compound & space group & system & expt. & theory & remark & result \\
\hline
NiAs-type MoN & P63/mmc & -4.5% uniaxial strain along [0001], other dimensions held & - & LDA & - & density of states N(E) averaged over approximately EF ± 0.2 eV 0.415 states/eV per atom; average vF 7.468 10⁵ m/s; strain energy per atom 58.06 meV/atom; σ (uniaxial, tension positive) -43.75 GPa \\
MoReSe3S & - & freestanding sheet, +1.2% uniaxial strain along a shortest lattice vector & - & PBEsol & - & density of states N(E) averaged over approximately EF ± 0.2 eV 0.494 states/eV per atom; strain energy per atom 1.393 meV/atom; uniaxial stress (tension positive) 1.104 N/m \\
Hf2Zr2C3N & R-3m, No. 166 & +0.8% biaxial strain in the (10-10) plane & - & PBE & - & density of states N(E) averaged over approximately EF ± 0.2 eV 0.173 states/eV per atom; strain energy per atom 2.584 meV/atom; average in-plane stress (tensile positive) 4.128 GPa \\
Pb3Si5 & Pmm2, No. 25 & +1% biaxial strain in the (001) plane & - & PBE & - & density of states N(E) averaged over approximately EF ± 0.2 eV 0.231 states/eV per atom; strain energy per atom 1.002 meV/atom; average in-plane stress (tensile positive) 0.638 GPa \\
NbMo2 & P-3m1, No. 164 & on the lattice of WMo2 & - & PBEsol & - & density of states N(E) averaged over approximately EF ± 0.2 eV 0.509 states/eV per atom; average vF 8.376 10⁵ m/s \\
ordered Hf0.5Zr0.5C & R-3m, No. 166 & +1.5% shear strain between [1-100] and [0001] & - & PBE & - & density of states N(E) averaged over approximately EF ± 0.2 eV 0.147 states/eV per atom; strain energy per atom 1.639 meV/atom; shear stress τ 2.742 GPa \\
Fe4CoPt2Ni & R3m & - & - & LDA & - & density of states N(E) averaged over approximately EF ± 0.2 eV 1.029 states/eV per atom; spin polarisation in the vicinity of the Fermi level -59.32 %; maximum atom-resolved spin moment 2.781 μB \\
HfZrN2 & P4/mmm & +1.6% biaxial strain in the (001) plane & - & PBEsol & - & density of states N(E) averaged over approximately EF ± 0.2 eV 0.316 states/eV per atom; average vF 9.947 10⁵ m/s; strain energy per atom 10.92 meV/atom; average in-plane stress (tensile positive) 9.421 GPa \\
RhNi & R-3m, No. 166 & on the lattice of CoNi & - & PBEsol & - & density of states N(E) averaged over approximately EF ± 0.2 eV 1.533 states/eV per atom; average vF 3.514 10⁵ m/s; maximum atom-resolved spin moment 0.000 μB \\
BaAs2 & P6/mmm, No. 191 & on the lattice of BaSi2 & - & LDA & - & density of states N(E) averaged over approximately EF ± 0.2 eV 0.303 states/eV per atom \\
Cd7Si & P4/mmm, No. 123 & +1% uniaxial strain along [001] & - & PBEsol & - & density of states N(E) averaged over approximately EF ± 0.2 eV 0.355 states/eV per atom; σ (uniaxial, tension positive) 0.702 GPa \\
rock-salt LaSb & Fm-3m, No. 225 & - & - & TPSS & - & density of states N(E) averaged over approximately EF ± 0.2 eV 0.139 states/eV per atom \\
ordered SnS1.5Te0.5 & P3m1, No. 156 & - & - & PBE+D3(BJ) & - & density of states N(E) averaged over approximately EF ± 0.2 eV 0.233 states/eV per atom \\
CoPd3GeSi3 & Pm, No. 6 & - & - & PBEsol & - & density of states N(E) averaged over approximately EF ± 0.2 eV 0.284 states/eV per atom \\
face-centered cubic Pt & - & - & - & WC+SOC & - & density of states N(E) averaged over approximately EF ± 0.2 eV 1.590 states/eV per atom; average vF 4.038 10⁵ m/s \\
body-centered cubic Ni & - & - & Ni (Fm-3m): ordered moment 0.62 μB (for Ni, neutron scattering) & LDA & - & density of states N(E) averaged over approximately EF ± 0.2 eV 1.847 states/eV per atom; average vF 2.630 10⁵ m/s; spin polarisation in the vicinity of the Fermi level -36.62 %; maximum atom-resolved spin moment 0.389 μB \\
A15 Nb3Al & - & - & - & PBEsol & doubtful: the average over energy may be far from the value at the Fermi level itself, and can even change the other way & density of states N(E) averaged over approximately EF ± 0.2 eV 1.524 states/eV per atom \\
Y2TlP3 & P-6m2, No. 187 & - & - & WC & - & density of states N(E) averaged over approximately EF ± 0.2 eV 0.282 states/eV per atom \\
RhCo3 & Cmmm & +1.6% biaxial strain in the (010) plane, other dimensions held & - & PBE & - & density of states N(E) averaged over approximately EF ± 0.2 eV 1.353 states/eV per atom; spin polarisation in the vicinity of the Fermi level -61.19 %; maximum atom-resolved spin moment 1.869 μB; average in-plane stress (tensile positive) 6.792 GPa \\
Cd2BiCl & R-3m & - & - & PW91 & - & density of states N(E) averaged over approximately EF ± 0.2 eV 0.330 states/eV per atom; average vF 6.835 10⁵ m/s \\
ordered Sn0.125Si0.375Ge0.5 & Cm, No. 8 & +0.75% biaxial strain in the (100) plane & - & r2SCAN & - & density of states N(E) averaged over approximately EF ± 0.2 eV 0.016 states/eV per atom; strain energy per atom 1.440 meV/atom; average in-plane stress (tensile positive) 1.327 GPa \\
LaCoO2Se & Pmm2 & - & - & PBEsol & - & density of states N(E) averaged over approximately EF ± 0.2 eV 0.637 states/eV per atom; G_VRH 45.54 GPa; VRH-averaged elastic modulus E 120.3 GPa; Poisson's ratio (Hill) 0.321; longitudinal sound speed in the polycrystalline material 5.105 km/s; polycrystalline shear wave velocity 2.624 km/s \\
CsCuCl3 & P6_3/mmc, No. 194 & - & - & PBEsol & - & density of states N(E) averaged over approximately EF ± 0.2 eV 1.086 states/eV per atom \\
moncheite (PtTe2) & - & - & - & vdW-DF-cx & - & density of states N(E) averaged over approximately EF ± 0.2 eV 0.433 states/eV per atom; average vF 5.908 10⁵ m/s \\